First-principles data

1. HfSSe, free-standing 2D crystal: PW91 VBM depth below vacuum 5.77 eV
2. ZrTaF6 (I4/mmm): PBEsol D(E) averaged from about 0.4 eV below to about 0.4 eV above E$_F$ 0.733 states/eV per atom, C11 140.9 GPa, C12 151.8 GPa, C13 21.27 GPa, C33 270.4 GPa, C44 -4.84 GPa
3. AlB2 (P6/mmm), +0.75% biaxial strain in the (10-10) plane: PBEsol (remark: without LO-TO splitting) top zone-centre optical mode 984 cm-1 [measured: unstrained AlB2 (hexagonal AlB2-type, P6/mmm): highest zone-centre phonon 980 cm⁻¹ (Raman scattering)]
4. Sr3CrAlO6 (R-3c): PBE+U a 9.707 angstrom, lattice parameter c 10.72 angstrom
5. ordered PbSnSe0.5S0.5Te (Pm), -1% isotropic strain within the (001) plane: PBE volume per atom 30.7 Å³ per atom
6. WMo$_3$Si$_8$ (C2/m), (001) plane strained biaxially by +0.8%: r2SCAN a 8.515 angstrom, lattice parameter b 3.231 angstrom, lattice parameter c 12.37 angstrom, mass per unit volume 7.105 g/cm^3, average distance from each atom to its closest neighbor 2.595 angstrom, shortest Si–X distance (X in the first shell) 2.586 angstrom
7. Ag$_2$ZnSnTe$_4$ (I-42m), -4.5% [001] uniaxial strain, lateral dimensions fixed: MACE-MPA-0 (machine-learned potential) E(ε) − E(0) 10.50 meV per atom, stress along the uniaxial loading direction (positive for tension) -2.316 GPa
8. Mn6PbGeC2 (P4/mmm): PW91 magnetization M 0.78 μ_B/atom